Compound	Space group	Case	Theory	Remark	Result	lab value
AgPt2Fe	P4/mmm, No. 123	-	LDA	-	ΔH_f -0.10 eV atom⁻¹	-
Lu2Sc6SbAs7	Imm2	+1% uniaxial strain along [010]	r²SCAN	-	average volume per atom 21.9 Å^3/atom	-
CSi5	R32, No. 155	biaxially strained by +1% in the (0001) plane, cell otherwise fixed	GFN1-xTB (tight binding)	-	calculated band gap 0.40 eV	-
PF3 (phosphorus(III) fluoride)	Ama2, No. 40	P = 4 GPa	HSE06+D3	-	cell length a 7.296 Å; length of lattice vector b 7.754 Å; c lattice constant 3.926 Å; crystal density 2.631 g/cm3; mean nearest-neighbour (NN) spacing 1.576 Å; min. P–1NN distance 1.574 Å	-
Lu2CCl2	R-3m	at 1 GPa	rev-vdW-DF2	-	CBM effective mass 0.45 m_e	-
Hf3Zr3PtLi	R3	-	LDA	-	density of states N(E) averaged over approximately E_F ± 0.2 eV 1.370 states/eV per atom	-
GaMnZr2Hf3Sb2	Amm2, No. 38	ferromagnetic (100) planes stacked antiferromagnetically	GGA-PBEsol	-	average volume per atom 20.5 Å^3/atom	-
Nb3Mn5Co3Al	P3m1	-	PET-OMat-S (machine-learned potential)	-	ΔH_f -0.23 eV atom⁻¹	-
Bi2Se3 (dibismuth triselenide)	P31c, No. 159	-	PET-MAD-S 1.6 (machine-learned potential)	-	average volume per atom 31.0 Å^3/atom	Bi2Se3 (R-3m): volume 28.38 Å³/atom (diffraction)
In9Ir2Sr	P6/mmm, No. 191	+2.4% (11-20) biaxial strain	SG4	-	density of states N(E) averaged over approximately E_F ± 0.4 eV 0.330 states/eV per atom	-
WYAs3	P21/m, No. 11	-1.5% (001) biaxial strain	WC	-	average volume per atom 28.8 Å^3/atom	-
CrCsSe2	R-3m, No. 166	-	HSE	-	total magnetic moment per atom 0.75 μB/atom	-
C5H5Cl3Ti	P21/m	at 2 GPa	r2SCAN+D3(BJ)	-	cell length a 6.139 Å; length of lattice vector b 10.08 Å; c lattice constant 6.293 Å; crystal density 2.088 g/cm3; mean nearest-neighbour (NN) spacing 1.404 Å; min. Ti–1NN distance 2.216 Å	C5H5Cl3Ti (P21/m): a = 6.589, b = 10.395, c = 6.69 Å (296 K, X-ray diffraction, on the paper's own axes)
RbSeO2F	P21/m, No. 11	biaxially strained by +1.6% in the (001) plane, cell otherwise fixed	r²SCAN	-	CBM effective mass 1.32 m_e	-
Al4Cr3	I4/mmm, No. 139	-2.4% (001) biaxial strain	PET-OMat-S (machine-learned potential)	-	elastic strain energy 11.14 meV atom⁻¹; mean biaxial stress (tension positive) -5.638 GPa	-
VWNb2Se8	Cmmm, No. 65	-	HSE	-	total magnetic moment per atom 0.15 μB/atom	-
Tl2Ca6O	Fm-3m, No. 225	-	HSE	-	lowest ω_opt(Γ) (< 0 if imaginary) -29.18 1/cm	-
ScAuIn5	P4/mmm	-1% uniaxial strain along [001]	r²SCAN	-	cell length a 4.770 Å; c lattice constant 7.187 Å; crystal density 8.287 g/cm3; mean nearest-neighbour (NN) spacing 2.932 Å; min. Au–1NN distance 2.851 Å; distance from Au to its farthest first-shell neighbor 2.851 Å	-
CuSc3O	P4/mbm, No. 127	-	r²SCAN	-	ΔH_f -1.42 eV atom⁻¹	-
Ni3PtV2	P4/mmm, No. 123	-	r²SCAN	-	density of states N(E) averaged over approximately E_F ± 0.2 eV 1.114 states/eV per atom; isotropic shear modulus μ (Hill approximation) 81.54 GPa; VRH-averaged elastic modulus E 219.1 GPa; C11 401.2 GPa; C12 129.1 GPa; C13 180.8 GPa	-
Si2Ge3	R3m, No. 160	P = 4.5 GPa	PET-OMAD-S (machine-learned potential)	-	average volume per atom 20.4 Å^3/atom	-
Au2Ag3Pd5Mg2	Cm, No. 8	-	HSEsol	-	calculated band gap 0.00 eV	-
SnMn3	Fm-3m, No. 225	-	HSE12	not the ground state	calculated band gap 0.00 eV	SnMn3 (P63/mmc): band gap 0 eV (a metal, no gap)
Pt4SSe6Te	P3m1, No. 156	-	rVV10	-	C33 41.45 GPa; C44 26.18 GPa; Poisson's ratio (Hill) 0.264	-
C10H8I2N2Pd	C2/c, No. 15	-	HSE	-	calculated band gap 2.58 eV	-
BiTi2	I4/mmm, No. 139	P = 2 GPa	GGA-PBEsol	-	calculated band gap 0.00 eV	-
BiRbCl6	R-3m, No. 166	with the lattice vectors of CsBiCl6	GW (G0W0 from HSE06)	-	calculated band gap 3.58 eV	-
Ag3KRb2Sb2	R-3m, No. 166	+1% (10-10) biaxial strain	PBEsol+D3	-	calculated band gap 1.36 eV	-
SnGa2Pt2	P-3m1, No. 164	-	GGA-PBEsol	-	average volume per atom 18.0 Å^3/atom	-
Ca5Se4Te	I4/m, No. 87	-	GGA-PBEsol	-	average volume per atom 26.6 Å^3/atom	-
YLaRb2O4	P2/m, No. 10	-	HSE06+BSE	-	reflectance at 589 nm 10.24 %; index of refraction n for 589 nm light 1.941	-
Ag2GeS3	Cc, No. 9	-1.5% (001) biaxial strain	MN15	-	calculated smallest direct gap 3.086 eV	unstrained Ag2GeS3 (Cmc21): smallest direct gap 2.13 eV (powder, UV-vis diffuse reflectance)